Formula & Space group & System & Theory & Remark & Formation enthalpy [eV per atom] & experimental value \\
\hline
BeHg3Se2Te2 & Pmm2 & - & r²SCAN & - & -0.26 & - \\
HgS$_2$Sn & P3m1 & - & PBEsol & - & -0.27 & - \\
ClH$_2$LiO & Pmma & - & TM & - & -1.39 & ClH2LiO (phase not stated): formation enthalpy -170.31 kcal/mol (298 K) \\
Na2InBiBr6 & R3 & - & optB86b-vdW & doubtful: it includes the strain energy of another functional's geometry & -1.30 & - \\
Ge$_2$Te & Cmcm & - & LDA & - & 0.03 & - \\
Ag$_2$Cl$_6$Zr & R-3 & - & LDA & doubtful: it includes the strain energy of another functional's geometry & -1.34 & - \\
Rb2LiRhF6 & Fm-3m & - & AM05 & doubtful: it includes the strain energy of another functional's geometry & -2.56 & - \\
AsBePSn & Cc & - & r²SCAN & - & -0.28 & - \\
Pb$_4$SSnTe$_4$ & I4/mmm & - & PET-OMAD-S (machine-learned potential) & - & -0.35 & - \\
Ga$_2$Pd$_2$U & I4/mmm & - & PBEsol & - & -0.34 & - \\
IOPu & P4/nmm & - & MACE-MPA-0 (machine-learned potential) & doubtful: it includes the strain energy of another functional's geometry & -2.51 & - \\
Au$_4$BaSe$_3$ & Cmcm & - & optPBE-vdW & doubtful: it includes the strain energy of another functional's geometry & -0.45 & - \\
MoSe$_6$V$_2$ & P-1 & ordered P-1 structure & r2SCAN+D3(BJ) & - & -0.70 & - \\
CHf$_5$N$_4$ & R-3m & - & r²SCAN & - & -1.85 & - \\
Cd$_2$MgTe$_4$Zn & Pmm2 & - & AM05 & - & -0.41 & - \\
AlAsB$_5$N$_5$ & P-6m2 & - & MACE-MPA-0 (machine-learned potential) & doubtful: it includes the strain energy of another functional's geometry & 1.36 & - \\
Al$_2$FeHgRh$_4$ & P4/mmm & - & optB88-vdW & doubtful: it includes the strain energy of another functional's geometry & -0.43 & - \\
Ag$_2$O$_3$S & P2$_1$/c & - & r²SCAN & - & -0.83 & formation enthalpy -491 kJ/mol \\
BiCeO$_2$Te & P2$_1$/m & - & PBEsol & - & -1.87 & - \\
C$_2$NiTi & P4/nmm & - & PBEsol & - & -0.23 & - \\
PRh$_3$Sr$_4$ & Pmm2 & - & rMS-RPBEl & - & -0.38 & - \\
Bi8SeS5 & C2/m & - & r2SCAN+D3(BJ) & - & -0.31 & - \\
AgAuPd$_2$Sn$_2$ & P3m1 & - & r²SCAN & - & -0.20 & - \\
MoPt2Al4 & R-3m & - & MACE-MPA-0 (machine-learned potential) & - & -0.74 & - \\
Cd$_2$HgTe$_3$ & Imm2 & - & r²SCAN & - & -0.44 & - \\
C$_{27}$H$_{20}$OS$_2$ & P-1 & - & LDA & doubtful: it includes the strain energy of another functional's geometry & -0.02 & - \\
Be$_3$Hg$_2$Se$_3$Te$_2$ & Cm & - & MACE-MPA-0 (machine-learned potential) & - & -0.38 & - \\
AgMg$_3$Nb$_6$ & Amm2 & - & r2SCAN+SOC & - & 0.13 & - \\
CsLaTe$_2$ & P6$_3$/mmc & - & PBEsol & - & -1.46 & - \\
MnSn$_4$ & Fmmm & - & PBEsol & - & 0.01 & - \\
MoMnFeZn & F-43m & - & MACE-MPA-0 (machine-learned potential) & - & 0.07 & - \\
CdCu$_3$O$_4$ & R-3m & - & vdW-DF & doubtful: it includes the strain energy of another functional's geometry & -0.63 & - \\